Formula; Symmetry; System; experimental value; Functional; Remark; Magnetic moment per atom [μ_B/atom]
σ-Ni2P2O7; P21/c, #14; -; -; PBEsol; not the ground state; 0.4
HfFe5; F-43m, #216; -2% (001) biaxial strain; -; LDA; -; 1.5
Ba2Fe2O5; P4/mmm; spins up-down-up-down; -; PBEsol+U; -; 0.0
TiBrI2; Ama2; +1% uniaxial strain along [010]; -; LDA; doubtful: the k-mesh, or the interpolation on it, may be too coarse; 0.1
Ti2Ir2Co2MgGa; P-4m2, #115; -; -; r2SCAN+rVV10; -; 0.1
Mn6ZnSn; P-6m2, #187; -; -; r2SCAN; not the ground state; 1.6
FeCu2Au; R-3m, #166; cell parameters taken from FePd2Au; -; r2SCAN; -; 0.8
BaCoF6; R-3m, #166; -; -; PBEsol; -; 0.1
CoFCl; P21/m, #11; udud magnetic order; -; rev-vdW-DF2; -; 0.0
Nb2RuIrO8; Imm2, #44; +0.5% (001) biaxial strain; -; r2SCAN; -; 0.1
Mo2RuCo3; R-3m, #166; -; -; SCAN; -; 0.9
La6IrO12; R-3, #148; +1% (0001) biaxial strain; -; HSE06; doubtful: the run may have ended in a false, metastable or unconverged electronic or spin state; 0.1
MnRu2Co; I4/mmm, #139; cell parameters taken from MnFe2Co; -; PBEsol; doubtful; 0.1
T-GdTaO4; -; -; GdTaO4 (C2/c): saturation moment per atom = 1.147 μB (powder, saturating magnetisation at 2 K and 9 T); HSE12; -; 1.2
Y3Ni2MnAl3; P-62m; -1.5% biaxial strain in the (0001) plane; -; MS-B86bl; -; 0.4
Ni4Cu3; I4/mmm; +1.5% biaxial strain in the (001) plane, other dimensions held; -; HSE06; -; 0.4
Y6IrO12; R-3, #148; [0001] axis strained uniaxially by +4.5%; -; LDA; -; 0.2
C5H10N2NiO8; P-1, #2; pressurized to 2 GPa; -; r2SCAN+rVV10+SOC; -; 0.1
NbCoCu4; F-43m, #216; cell parameters taken from NbIrCu4; -; BLYP; -; 0.0
TiVO4; Pmc21, #26; -; -; HSE03; -; 0.2
MgMn3SeSTe2; Cm, #8; -; -; r2SCAN; -; 1.9
C10H10FeN4O10; P-1, #2; -; -; HSE06; -; 0.1
FeIr4In3; P4/mmm, #123; -; -; r2SCAN-L; -; 0.5
CrRh4; I4/m, #87; -; -; LDA; -; 0.3
FeIr6Al; P4/mmm, #123; ↑↑ spin arrangement; -; PBEsol; doubtful; 0.3
Ti3VCrN5; R3m, #160; -; -; HSE06; -; 0.4
Sr2LuFeO6; Fm-3m; -; -; mBJ; not the ground state; 0.3
Co6PdNi; Pmm2, #25; -; -; PBEsol; -; 1.4
Cs4CrSe4; I-42m; on the lattice of Cs4CrTe4; -; optB88-vdW; -; 0.2
Mg4MnCd3S4Te4; Cm, #8; -; -; TPSSh; -; 0.3
Pu3Ga; P4mm; -; -; HSE06; -; 0.0
FrCsMnF5; Pmmm, #47; -; -; r2SCAN+rVV10; -; 0.0